Within MS0, intermetallic MgHfZrIn in Pmmm, no. 47 (remark: doubtful: it includes the strain energy of another functional's geometry) is found to have an energy of mixing ΔE_mix (reference states: MgZr2In and MgHf2In, both in space group P4/mmm) of -3.332 meV/atom. Se at the Si position in stishovite (silicon dioxide) (25% Se-doped) was studied in HSE, where its theoretical widest DOS gap near the Fermi level E_F equals 3.198 eV and its theoretical energy gap between occupied and unoccupied states equals 3.198 eV. When undoped SiO2 (P42/mnm) is measured, the optical gap is 8.75 eV (single crystal, 290 K, optical absorption threshold).